Calculated properties

DFT-PBEsol predicts that rock salt GaN (at 10 GPa) has a shear modulus (Hill average) of 176.0 GPa, a Young's modulus (Hill average) of 435.8 GPa and an enthalpy relative to the P63/mmc structure of 100.7 meV/atom. In experiments on GaN (P63mc) at ambient pressure, the Young's modulus is 308 GPa (single crystal). In experiments on GaN (hexagonal, P63mc) at ambient pressure, the shear modulus is 121 GPa (Voigt average of measured single-crystal stiffnesses).
MACE-MPA-0 (machine-learned potential) predicts that cubic TiAl3 has a shear modulus (Hill average) of 66.42 GPa, a Young's modulus (Hill average) of 167.0 GPa, an energy relative to the I4/mmm structure of 17.44 meV/atom, a Poisson's ratio (Hill average) of 0.257, a longitudinal speed of sound in a polycrystal of 7.679 km/s and a transverse speed of sound in a polycrystal of 4.392 km/s. When TiAl3 (I4/mmm) is measured, the Poisson's ratio is 0.18. When TiAl3 (tI8, I4/mmm) is measured, the shear modulus is 93 GPa (polycrystal, average of single-crystal constants). When TiAl3 (I4/mmm) is measured, the Young's modulus is 215 GPa.
MACE-MPA-0+D3(BJ) (machine-learned potential) predicts that CdAl2SnO6 (P-3m1) has a shear modulus (Hill average) of 50.60 GPa, a Young's modulus (Hill average) of 133.0 GPa, an elastic constant C11 of 254.4 GPa, an elastic constant C12 of 118.1 GPa, an elastic constant C13 of 104.9 GPa and an elastic constant C33 of 99.09 GPa.
PET-OMat-S (machine-learned potential) predicts that PtNiGeSi (Pm) has a shear modulus (Hill average) of 59.45 GPa and a Young's modulus (Hill average) of 157.6 GPa.
PET-MAD-S 1.6 (machine-learned potential) gives γ-Ag3SI a shear modulus (Hill average) of 9.94 GPa, a Young's modulus (Hill average) of 27.57 GPa, an elastic constant C11 of 55.76 GPa, an elastic constant C12 of 34.16 GPa, an elastic constant C13 of 33.71 GPa and an elastic constant C33 of 52.44 GPa.
SevenNet-l3i5 (machine-learned potential) predicts that Ge8S3Se2Te3 (C2/m) has a shear modulus (Hill average) of 25.22 GPa, a Young's modulus (Hill average) of 61.40 GPa, a Poisson's ratio (Hill average) of 0.217, a longitudinal speed of sound in a polycrystal of 3.607 km/s, a transverse speed of sound in a polycrystal of 2.168 km/s and an elastic Debye temperature of 249.1 K.
DFT-PBE gives CdZnTe2 (P3m1) a shear modulus (Hill average) of 16.22 GPa, a Young's modulus (Hill average) of 42.61 GPa, an elastic constant C11 of 59.24 GPa, an elastic constant C12 of 28.53 GPa and an elastic constant C13 of 22.88 GPa.
SevenNet-0 (machine-learned potential) gives Mg6ZnSe7 (R-3m) a shear modulus (Hill average) of 27.39 GPa, a Young's modulus (Hill average) of 72.42 GPa, an elastic constant C11 of 108.8 GPa, an elastic constant C12 of 50.96 GPa, an elastic constant C13 of 43.73 GPa and an elastic constant C33 of 116.7 GPa.
MACE-MPA-0 (machine-learned potential) gives ZrTa2Si3 (P-3m1) a shear modulus (Hill average) of 81.21 GPa, a Young's modulus (Hill average) of 200.6 GPa, an elastic constant C11 of 220.8 GPa, an elastic constant C12 of 43.34 GPa, an elastic constant C13 of 102.7 GPa and an elastic constant C33 of 202.6 GPa.
PET-OMAD-S (machine-learned potential) gives NaCl-type InP a shear modulus (Hill average) of 37.85 GPa, a Young's modulus (Hill average) of 98.11 GPa and an energy relative to the zinc blende structure of 182.9 meV/atom. In the lab, InP (F-43m) shows a shear modulus of 33 GPa and a Young's modulus of 89 GPa.
SevenNet-l3i5+D3(BJ) (machine-learned potential) gives NaBiTi2O6 (P4mm) a shear modulus (Hill average) of 35.19 GPa, a Young's modulus (Hill average) of 91.16 GPa, an elastic constant C11 of 227.4 GPa, an elastic constant C12 of 60.10 GPa, an elastic constant C13 of 68.99 GPa and an elastic constant C33 of 52.65 GPa.
PET-OMat-S (machine-learned potential) gives TiGa2AlP4 (Pm) a shear modulus (Hill average) of 27.86 GPa, a Young's modulus (Hill average) of 74.10 GPa, a Poisson's ratio (Hill average) of 0.330, a longitudinal speed of sound in a polycrystal of 5.783 km/s, a transverse speed of sound in a polycrystal of 2.913 km/s and an elastic Debye temperature of 350.4 K.
MACE-MPA-0 (machine-learned potential) predicts that Mg3Cu4O7 (R3m) has a shear modulus (Hill average) of 24.11 GPa, a Young's modulus (Hill average) of 67.82 GPa, an elastic constant C11 of 179.7 GPa, an elastic constant C12 of 106.7 GPa, an elastic constant C13 of 84.87 GPa and an elastic constant C33 of 179.1 GPa.
PET-OMat-S (machine-learned potential) predicts that Ti3PtSi4 (Pm) has a shear modulus (Hill average) of 53.84 GPa, a Young's modulus (Hill average) of 143.1 GPa, a Poisson's ratio (Hill average) of 0.329, a longitudinal speed of sound in a polycrystal of 5.817 km/s, a transverse speed of sound in a polycrystal of 2.934 km/s and an elastic Debye temperature of 397.4 K.
MACE-MPA-0 (machine-learned potential) predicts that IrCoNiAl3 (P3m1) has a shear modulus (Hill average) of 77.33 GPa, a Young's modulus (Hill average) of 204.7 GPa, an elastic constant C11 of 321.8 GPa, an elastic constant C12 of 136.9 GPa, an elastic constant C13 of 115.0 GPa and an elastic constant C33 of 365.7 GPa.
MACE-MPA-0 (machine-learned potential) predicts that AgTlTe (Pnma) has a shear modulus (Hill average) of 8.35 GPa, a Young's modulus (Hill average) of 22.98 GPa, a Poisson's ratio (Hill average) of 0.376, a longitudinal speed of sound in a polycrystal of 2.256 km/s, a transverse speed of sound in a polycrystal of 1.004 km/s and an elastic Debye temperature of 109.3 K.
revTPSS predicts that cubic CaTiO3 (Pm-3m) has a shear modulus (Hill average) of 110.5 GPa, a Young's modulus (Hill average) of 275.8 GPa, an elastic constant C11 of 359.2 GPa, an elastic constant C12 of 94.25 GPa and an elastic constant C44 of 97.84 GPa. When CaTiO3 (Pnma) is measured, the shear modulus is 106 GPa (ultrasonic interferometry).
PET-OMAD-S (machine-learned potential) predicts that LiYInP2 (Pmmm) has a shear modulus (Hill average) of 30.25 GPa, a Young's modulus (Hill average) of 78.52 GPa, a Poisson's ratio (Hill average) of 0.298, a longitudinal speed of sound in a polycrystal of 4.647 km/s, a transverse speed of sound in a polycrystal of 2.494 km/s and an elastic Debye temperature of 312.8 K.
DFT-PBE predicts that LuIn3 (Pm-3m) (on the lattice of LaIn3) has a shear modulus (Hill average) of 11.81 GPa, a Young's modulus (Hill average) of 31.09 GPa, an elastic constant C11 of 44.18 GPa, an elastic constant C12 of 20.33 GPa, an elastic constant C44 of 11.73 GPa and a Poisson's ratio (Hill average) of 0.317.
PET-OMat-S (machine-learned potential) predicts that Cd2MgZnTe4 (Aem2) has a shear modulus (Hill average) of 14.54 GPa, a Young's modulus (Hill average) of 38.42 GPa, a highest zone-centre vibration of the computed cell of 246.5 cm⁻¹, an energy relative to the I-4 order of 2.631 meV/atom, a Poisson's ratio (Hill average) of 0.322 and a longitudinal speed of sound in a polycrystal of 3.316 km/s.
DFT-PBE predicts that K2CaNI (P4/mmm) has a shear modulus (Hill average) of 13.99 GPa, a Young's modulus (Hill average) of 34.16 GPa, an elastic constant C11 of 31.33 GPa, an elastic constant C12 of 4.38 GPa, an elastic constant C13 of 12.66 GPa and an elastic constant C33 of 87.88 GPa.
SevenNet-0+D3(BJ) (machine-learned potential) predicts that RbLiBi2O4 (C2) has a shear modulus (Hill average) of 12.28 GPa, a Young's modulus (Hill average) of 31.29 GPa, a Poisson's ratio (Hill average) of 0.274, a longitudinal speed of sound in a polycrystal of 2.528 km/s, a transverse speed of sound in a polycrystal of 1.411 km/s and an elastic Debye temperature of 174.3 K.
MACE-MPA-0 (machine-learned potential) gives SiGe (Cm) a shear modulus (Hill average) of 44.65 GPa and a Young's modulus (Hill average) of 112.5 GPa.
SevenNet-0 (machine-learned potential) predicts that Ti3NbSi8 (Amm2) has a shear modulus (Hill average) of 42.88 GPa, a Young's modulus (Hill average) of 116.4 GPa, a Poisson's ratio (Hill average) of 0.357, a longitudinal speed of sound in a polycrystal of 6.634 km/s, a transverse speed of sound in a polycrystal of 3.131 km/s and an elastic Debye temperature of 429.3 K.